DFT results

SrCu2Si2 in I4/mmm, no. 139 by r2SCAN meta-GGA -> cell parameter a 4.1745 Å, lattice parameter c 9.8923 Å [measured: a = 4.2, c = 10 Å (ThCr2Si2 type)]
GaN (wurtzite), Zn content 33.3% and Nb content 16.7% of cation sites, stress-free, one quasi-random Ga24Zn16Nb8N48 cell by r2SCAN+rVV10 (remark: not checked against measurements) -> a-axis lattice constant 3.259 Å, lattice constant c 5.204 Å
zinc blende GaN with compensating vacancies on 4.17% of the cation sites and compensating vacancies on 4.17% of the N sites, stress-free, Ga46N46 cell by DFT (PBEsol) -> a-axis lattice constant 4.511 Å
anatase-phase TiO2 with 4 Al substituted for Ti and 2 O atoms removed in a cell of 12 formula units, lowest arrangement found, stress-free, space group C2/c, the ideal anatase cell's axes a ≤ b by r2SCAN+rVV10 (remark: not checked against measurements) -> a-axis lattice constant 3.484 Å, lattice constant b 3.831 Å, lattice parameter c 9.928 Å, formula unit volume V_fu 32.88 Å³, largest departure of a unit-cell angle from 90° 7.0 degrees
cation–anion codoped Pca2₁ Hf0.5Zr0.5O2 (V on 12.5% of cation sites, N on 6.25% of anion sites), stress-free, one quasi-random Hf14Zr14V4O60N4 cell by HSE06 hybrid DFT (remark: not checked against measurements; the polar phase is strongly distorted) -> a-axis lattice constant 5.330 Å, b 5.007 Å, lattice constant c 5.070 Å
manganese-doped Hf0.5Zr0.5O2 in the polar Pca2_1 phase, Mn on 9.38% of cation sites with compensating V_O on 4.69% of O sites, stress-free, one quasi-random Zr15Hf14Mn3O61 cell by DFT (PBEsol) (remark: not checked against measurements) -> a-axis lattice constant 5.207 Å, b 5.040 Å, lattice constant c 5.068 Å
zinc blende Zn0.67Mg0.33O with uncompensated vacancies on 2.08% of the O sites, stress-free, one quasi-random Zn32Mg16O47 cell by DFT-LDA (remark: not checked against measurements) -> a-axis lattice constant 4.482 Å
aluminum-doped HfO2 in the polar Pca2_1 phase, Al on 6.25% of cation sites with compensating V_O on 1.56% of O sites, (001) film at -1% biaxial strain, one quasi-random Hf30Al2O63 cell by DFT-LDA (remark: not checked against measurements) -> a-axis lattice constant 5.115 Å, b 4.909 Å, lattice constant c 5.020 Å
RuTi in Pm-3m, no. 221 by r2SCAN meta-GGA -> cell parameter a 3.066 Å [measured: a = 3.067 Å (B2)]
rutile TiO2 with 1 Al for Ti and 1 F for O in 8 formula units, lowest arrangement found, (101) film clamped to the lattice of IrO2, space group P1, the ideal rutile cell's axes by DFT (PBEsol) (remark: not checked against measurements; for one orientation of the dopants) -> a-axis lattice constant 4.628 Å, lattice constant b 4.473 Å, lattice parameter c 2.944 Å, formula unit volume V_fu 30.47 Å³, largest departure of a unit-cell angle from 90° 0.9 degrees
Ca5Pb3 in P63/mcm, no. 193 by r2SCAN meta-GGA -> cell parameter a 9.418 Å, lattice parameter c 6.909 Å
rutile cell of 8 TiO2 formula units with 1 Ti replaced with Ca and 1 O atom removed, lowest arrangement found, stress-free, space group Cm, the ideal rutile cell's axes a ≤ b by r2SCAN+rVV10 (remark: not checked against measurements) -> a-axis lattice constant 4.745 Å, lattice constant b 4.745 Å, lattice parameter c 3.028 Å, formula unit volume V_fu 33.91 Å³, largest departure of a unit-cell angle from 90° 5.7 degrees
wurtzite Al0.83Sc0.17N with Lu on 4.17% of the cation sites, stress-free, one quasi-random Al38Sc8Lu2N48 cell by DFT-LDA (remark: not checked against measurements) -> a-axis lattice constant 3.186 Å, lattice constant c 4.976 Å
ReGa3 in P42/mnm by r2SCAN meta-GGA -> cell parameter a 6.468 Å, lattice parameter c 7.036 Å
polar orthorhombic (Pca21) ZrO2 with Gd on 3.12% of the cation sites and F on 1.56% of the anion sites, stress-free, one quasi-random Zr31GdO63F cell by HSE06 hybrid DFT (remark: not checked against measurements) -> a-axis lattice constant 5.280 Å, b 5.070 Å, lattice constant c 5.099 Å
ScPdGa in Pnma, axes b < a < c by r2SCAN meta-GGA -> cell parameter a 6.301 Å, lattice constant b 4.366 Å, lattice parameter c 7.527 Å [measured: a = 6.281, b = 4.358, c = 7.552 Å (X-ray diffraction, on the paper's own axes)]
wurtzite Al0.75Sc0.25N with Hf on 6.25% of the cation sites and compensating vacancies on 2.08% of the cation sites, (0001) film at 0% biaxial strain, one quasi-random Al32Sc12Hf3N48 cell by r2SCAN+rVV10 (remark: not checked against measurements) -> a-axis lattice constant 3.274 Å, lattice constant c 4.925 Å
anatase TiO2 with 2 Si for Ti in 8 formula units, one quasi-random cell, stress-free, space group C2/m, the ideal anatase cell's axes a ≤ b by DFT (PBEsol) (remark: not checked against measurements) -> a-axis lattice constant 3.698 Å, lattice constant b 3.698 Å, lattice parameter c 9.338 Å, formula unit volume V_fu 31.92 Å³, largest departure of a unit-cell angle from 90° 0.1 degrees
boron-doped wurtzite Al0.67Sc0.33N (12.5% of cation sites), stress-free, one quasi-random Al26Sc16B6N48 cell by DFT-LDA (remark: not checked against measurements) -> a-axis lattice constant 3.224 Å, lattice constant c 4.799 Å
SrTiO3 (perovskite, 4 f.u.) with Sc-for-Ti substitution (×2) and O vacancy (×1), lowest arrangement found, stress-free, space group Cm, pseudocubic axes a ≤ b ≤ c by DFT (PBEsol) (remark: not checked against measurements) -> a-axis lattice constant 3.929 Å, lattice constant b 3.996 Å, lattice parameter c 4.024 Å, formula unit volume V_fu 63.18 Å³, average bond angle at the anions bridging octahedra 162.1 degrees, largest departure of a unit-cell angle from 90° 1.3 degrees
scandium-doped ZrO2 in the polar Pca2_1 phase, Sc on 6.25% of cation sites with compensating V_O on 1.56% of O sites, (001) film at +3% biaxial strain, one quasi-random Zr30Sc2O63 cell by DFT (PBEsol) (remark: not checked against measurements) -> a-axis lattice constant 5.404 Å, b 5.201 Å, lattice constant c 4.995 Å
Ruddlesden-Popper phase Sr3Hf2O7, stress-free, space group Cmc21, the ideal Ruddlesden-Popper cell's axes a ≤ b by r2SCAN+rVV10 -> a-axis lattice constant 4.079 Å, lattice constant b 4.079 Å, lattice parameter c 20.845 Å, formula unit volume V_fu 173.37 Å³
GaN (wurtzite), Zn content 16.7% and Ta content 8.33% of cation sites, stress-free, one quasi-random Ga36Zn8Ta4N48 cell by DFT (PBEsol) (remark: not checked against measurements) -> a-axis lattice constant 3.218 Å, lattice constant c 5.212 Å
AlN (wurtzite), (0001) film at +2% biaxial strain by DFT (PBEsol) (remark: not checked against measurements) -> a-axis lattice constant 3.175 Å, lattice constant c 4.919 Å